First-principles data

Calculations on scheelite-type LuVO4 with PBEsol yield a bulk modulus of 162 GPa. In the lab, LuVO4 (I41/amd) shows a bulk modulus of 147 GPa (powder, high-pressure X-ray diffraction in methanol-ethanol).
With revPBE0, we obtain for Ge1 O4 Sr2 (P21/m) a theoretical smallest direct gap of 6.104 eV.
With LDA, we obtain for Al5 Mg1 (P1) a theoretical band gap of 0.00 eV.
With r²SCAN+rVV10, we obtain for Co1 La1 P1 (I41md) (remark: doubtful: a missing or small moment may come from starting with too little spin, or none) a formation energy of -1.00 eV per atom.